Computed values

half-Heusler TaPtGa was studied in DFT-HSE06, where its electronic permittivity equals 16.9, its refractive index equals 4.12, its birefringence equals 0.000, its reflectance below the gap equals 0.371 and its electronic polarisability equals 10.9 Å³ per formula unit. Within DFT-r2SCAN, garnet-type Ca3Ga2Ge3O12 is found to have an electronic permittivity of 3.50, an ionic permittivity of 6.49, a refractive index of 1.87, a birefringence of 0.000, a reflectance below the gap of 0.092 and an electronic polarisability of 24.9 Å³ per formula unit. In experiments on it, the refractive index is 1.814 (powder, at 589 nm, grain immersion). Within DFT-HSE06, TlLuS2 in R-3m is found to have an electronic permittivity of 6.45, a refractive index of 2.54, a birefringence of 0.142, a reflectance below the gap of 0.189 and an electronic polarisability of 15.4 Å³ per formula unit. BaCaVO(PO4)2 in P21/c was studied in DFT-HSE06, where its electronic permittivity equals 2.98, its refractive index equals 1.73, its birefringence equals 0.024, its reflectance below the gap equals 0.071 and its electronic polarisability equals 17.3 Å³ per formula unit. Within DFT-HSE06, CoSb2O6 in P42/mnm is found to have an electronic permittivity of 4.10, a refractive index of 2.03, a birefringence of 0.102, a reflectance below the gap of 0.115 and an electronic polarisability of 12.3 Å³ per formula unit. Mg3Sn(CO3)4 in R32 was studied in DFT-r2SCAN (remark: has imaginary modes), where its electronic permittivity equals 3.09, its refractive index equals 1.76, its birefringence equals 0.205, its reflectance below the gap equals 0.076, its electronic polarisability equals 20.5 Å³ per formula unit and its highest polar longitudinal frequency equals 1604 cm-1. Mg6SeS5 in C2/m was studied in DFT-r2SCAN, where its electronic permittivity equals 5.04, its ionic permittivity equals 10.3, its refractive index equals 2.25, its birefringence equals 0.000, its reflectance below the gap equals 0.147 and its electronic polarisability equals 29.8 Å³ per formula unit. Within DFT-r2SCAN, LaCuOS in P4/nmm is found to have an electronic permittivity of 6.67, an ionic permittivity of 14.1, a refractive index of 2.58, a birefringence of 0.199, a reflectance below the gap of 0.195 and an electronic polarisability of 10.5 Å³ per formula unit. Within r2SCAN+U+rVV10 and HSE06, VO(SeO3)·H2O in P-1 is found to have an electronic permittivity of 3.38, an ionic permittivity of 6.99, a refractive index of 1.84, a birefringence of 0.170, a reflectance below the gap of 0.087 and an electronic polarisability of 10.2 Å³ per formula unit. Ba2(CN2)F2 in P-3m1 was studied in DFT-HSE06, where its electronic permittivity equals 2.58, its refractive index equals 1.61, its birefringence equals 0.173, its reflectance below the gap equals 0.054 and its electronic polarisability equals 11.6 Å³ per formula unit. Within r2SCAN and r2SCAN+rVV10, SiSe2 in P21/c is found to have an electronic permittivity of 5.10, an ionic permittivity of 1.18, a refractive index of 2.26, a birefringence of 0.182, a reflectance below the gap of 0.149 and an electronic polarisability of 11.2 Å³ per formula unit. CsVCl3 in P63/mmc was studied in r2SCAN+U+rVV10 and HSE06, where its electronic permittivity equals 2.99, its ionic permittivity equals 2.65, its refractive index equals 1.73, its birefringence equals 0.104, its reflectance below the gap equals 0.071 and its electronic polarisability equals 12.8 Å³ per formula unit. Within r2SCAN+rVV10 and PBEsol+U, Li2UBr6 in P-31c is found to have an electronic permittivity of 3.71, an ionic permittivity of 3.63, a refractive index of 1.93, a birefringence of 0.119, a reflectance below the gap of 0.100 and an electronic polarisability of 29.0 Å³ per formula unit. Within DFT-HSE06, La2MgO4 in I4/mmm is found to have an electronic permittivity of 4.25, a refractive index of 2.06, a birefringence of 0.101, a reflectance below the gap of 0.120 and an electronic polarisability of 11.8 Å³ per formula unit. Sr2YTaO6 in I4/m was studied in DFT-HSE06, where its electronic permittivity equals 3.85, its refractive index equals 1.96, its birefringence equals 0.028, its reflectance below the gap equals 0.105 and its electronic polarisability equals 16.4 Å³ per formula unit. Within DFT-r2SCAN, Ag3AuO2 in R-3m is found to have an electronic permittivity of 7.03, an ionic permittivity of 1.95, a refractive index of 2.65, a birefringence of 0.125, a reflectance below the gap of 0.205 and an electronic polarisability of 17.0 Å³ per formula unit. Within r2SCAN+U and HSE06, Sr2Fe(BO3)2 in C2/m (remark: has imaginary modes) is found to have an electronic permittivity of 3.13, a refractive index of 1.77, a birefringence of 0.089, a reflectance below the gap of 0.077, an electronic polarisability of 12.7 Å³ per formula unit and a highest polar longitudinal frequency of 1394 cm-1. Within DFT-HSE06, Li2O2 in P-6m2 is found to have an electronic permittivity of 2.67, a refractive index of 1.63, a birefringence of 0.285, a reflectance below the gap of 0.058 and an electronic polarisability of 2.79 Å³ per formula unit. Within DFT-r2SCAN, SrGeO3 in C2/c is found to have an electronic permittivity of 3.08, an ionic permittivity of 6.65, a refractive index of 1.75, a birefringence of 0.046, a reflectance below the gap of 0.075 and an electronic polarisability of 7.36 Å³ per formula unit. SrAg2NiF6 in P21/c was studied in r2SCAN+U and HSE06, where its electronic permittivity equals 2.52, its ionic permittivity equals 5.96, its refractive index equals 1.59, its birefringence equals 0.012, its reflectance below the gap equals 0.052 and its electronic polarisability equals 11.6 Å³ per formula unit. Within DFT-HSE06, CuC3N3H4Cl in P-1 is found to have an electronic permittivity of 3.02, a refractive index of 1.74, a birefringence of 0.257, a reflectance below the gap of 0.073 and an electronic polarisability of 12.4 Å³ per formula unit. Gd3Cu3Sb4 in I-43d was studied in DFT-HSE06, where its electronic permittivity equals 21.1, its refractive index equals 4.59, its birefringence equals 0.000, its reflectance below the gap equals 0.412 and its electronic polarisability equals 46.2 Å³ per formula unit. Within DFT-HSE06, monoclinic KHoW2O8 is found to have an electronic permittivity of 3.86, a refractive index of 1.97, a birefringence of 0.072, a reflectance below the gap of 0.106 and an electronic polarisability of 18.2 Å³ per formula unit. Within r2SCAN+U and HSE06, Nd2CoPtO6 in P21/c is found to have an electronic permittivity of 5.34, an ionic permittivity of 9.89, a refractive index of 2.31, a birefringence of 0.047, a reflectance below the gap of 0.157 and an electronic polarisability of 17.4 Å³ per formula unit. SnGeVO6 in P42nm was studied in r2SCAN+U and HSE06, where its electronic permittivity equals 4.92, its ionic permittivity equals 22.9, its refractive index equals 2.22, its birefringence equals 0.111, its reflectance below the gap equals 0.143 and its electronic polarisability equals 12.6 Å³ per formula unit. Within DFT-HSE06, perovskite SrCeO3 is found to have an electronic permittivity of 4.27, a refractive index of 2.07, a birefringence of 0.020, a reflectance below the gap of 0.121 and an electronic polarisability of 9.92 Å³ per formula unit. Ba4Zr3S10 in I4/mmm was studied in DFT-HSE06, where its electronic permittivity equals 6.87, its refractive index equals 2.62, its birefringence equals 0.081, its reflectance below the gap equals 0.200 and its electronic polarisability equals 70.3 Å³ per formula unit. Within DFT-r2SCAN, La2Bi4O9 in P-3c1 (remark: has imaginary modes) is found to have an electronic permittivity of 5.50, a refractive index of 2.34, a birefringence of 0.044, a reflectance below the gap of 0.162, an electronic polarisability of 36.0 Å³ per formula unit and a highest polar longitudinal frequency of 585 cm-1. Al4(P2S6)3 in C2 was studied in DFT-HSE06, where its electronic permittivity equals 5.45, its refractive index equals 2.33, its birefringence equals 0.470, its reflectance below the gap equals 0.160 and its electronic polarisability equals 81.8 Å³ per formula unit. NH4CdCl3 in Pnma was studied in DFT-HSE06, where its electronic permittivity equals 2.97, its refractive index equals 1.72, its birefringence equals 0.036, its reflectance below the gap equals 0.071 and its electronic polarisability equals 12.4 Å³ per formula unit. As measured, it has a refractive index of 1.711 (powder, at 589 nm, least principal value, grain immersion in white light). Within DFT-r2SCAN, Sn3O4 in P42/mbc is found to have an electronic permittivity of 5.15, an ionic permittivity of 7.82, a refractive index of 2.27, a birefringence of 0.033, a reflectance below the gap of 0.151 and an electronic polarisability of 16.2 Å³ per formula unit. Within r2SCAN and PBEsol+U, Er3BeCrS7 in P63 is found to have an electronic permittivity of 8.28, an ionic permittivity of 8.38, a refractive index of 2.88, a birefringence of 0.110, a reflectance below the gap of 0.234 and an electronic polarisability of 39.5 Å³ per formula unit.